DFT results

According to r2SCAN, orthorhombic perovskite MgTiO3 (Pnma) has a volume of 9.8 Å³ per atom. Experiment gives MgTiO3 (R-3) a volume of 10.26 Å³/atom (diffraction).

According to PET-MAD-S 1.6+D3(BJ) (machine-learned potential), C18H10Cl2O2S2 (P-1) (at 0.5 GPa) has a volume of 10.7 Å³ per atom. Experiment gives C18H10Cl2O2S2 (P-1) at ambient pressure a volume of 11.20 Å³/atom (130 K, diffraction).

At the CHGNet 0.3.0 (machine-learned potential) level, Ir3Cd7 (Im-3m) shows a volume of 20.9 Å³ per atom.

According to PBEsol, Ba2UMnS6 (Fm-3m) (+1.5% uniaxial strain along [110]) has a volume of 23.9 Å³ per atom.

At the PBEsol level, FePt12In3 (P4/mmm) shows a volume of 15.5 Å³ per atom.

At the PET-OMat-S (machine-learned potential) level, Cu5Al3 (P3m1) shows a volume of 13.3 Å³ per atom.

At the r2SCAN+SOC level, Sc6Bi2SbTe3 (C2/m) (-4.5% biaxial strain in the (001) plane) shows a volume of 24.9 Å³ per atom.

According to MACE-MPA-0 (machine-learned potential), GeBi3O7 (C2221) has a volume of 14.3 Å³ per atom.

At the rVV10 level, C16H8N2 (P-1) (at 0.5 GPa) shows a volume of 9.8 Å³ per atom. In the lab, C16H8N2 (P-1) at ambient pressure shows a volume of 10.40 Å³/atom (293 K, diffraction).

According to r2SCAN, Ag2CuSiSTe3 (Cm) has a volume of 26.2 Å³ per atom.

According to PBEsol, CdZn5 (Cmmm) has a volume of 15.3 Å³ per atom.

At the r2SCAN level, Y4CdAuZn2 (Pmm2) (+0.75% biaxial strain in the (100) plane) shows a volume of 23.7 Å³ per atom.

At the WC level, Pt7Pd (Fm-3m) shows a volume of 15.0 Å³ per atom.

According to PBEsol, Fe5Pt4Mn (Pmmm) has a volume of 13.0 Å³ per atom.

According to vdW-DF-cx, W3S2Se2Te2 (P3m1) (-1% biaxial strain in the (0001) plane) has a volume of 21.2 Å³ per atom.

According to r2SCAN, CsNa2AsO4 (I-42m) has a volume of 16.9 Å³ per atom.

According to HSE06, Cu2NiSn (P4/mmm) (-4.5% uniaxial strain along [110]) has a volume of 13.4 Å³ per atom. Experiment gives unstrained Cu2NiSn (Fm-3m) a volume of 13.26 Å³/atom (diffraction).

At the HSE06+D3(BJ) level, GeSnS2Se2 (Cm) shows a volume of 21.7 Å³ per atom.

At the r2SCAN level, GeSi7C2 (R3m) (-0.5% biaxial strain in the (11-20) plane) shows a volume of 16.3 Å³ per atom.

At the HSE06 level, Ca2NiGa3Al4 (P-4m2) shows a volume of 19.1 Å³ per atom.

According to PBEsol, HfMoZr4N6 (Pm) has a volume of 11.4 Å³ per atom.

According to SevenNet-0 (machine-learned potential), Pb2SiO4 (Pnma) has a volume of 16.2 Å³ per atom. When Pb2SiO4 (C2) is measured, the volume is 16.01 Å³/atom (diffraction).

According to CHGNet 0.3.0+D3(BJ) (machine-learned potential), Mo3Se4Te2 (P3m1) (at 1 GPa) has a volume of 21.0 Å³ per atom.

According to r2SCAN+rVV10, Co2N (Pbcn) has a volume of 8.8 Å³ per atom. As measured, Co2N (Pnnm) has a volume of 9.52 Å³/atom (diffraction).

At the PBEsol level, ZnTiO3 (Pnma) shows a volume of 9.9 Å³ per atom.

At the PET-OMat-S (machine-learned potential) level, Na4UO5 (I4/m) (+2.25% uniaxial strain along [001]) shows a volume of 13.7 Å³ per atom.

At the SG4 level, Ti3PtB4 (Pmmm) shows a volume of 10.1 Å³ per atom.

At the PBEsol level, Mn5Ru (P-62m) shows a volume of 10.9 Å³ per atom.

At the optB88-vdW level, Hf4Si2CP (P-3m1) shows a volume of 17.1 Å³ per atom.

At the PBEsol level, HfTiO4 (Cmmm) shows a volume of 11.3 Å³ per atom.

At the PET-OMAD-S (machine-learned potential) level, Ti4Rh4Bi3As (P-43m) shows a volume of 18.9 Å³ per atom.

At the HSE12 level, TiCo2Al (P4/mmm) shows a volume of 11.9 Å³ per atom.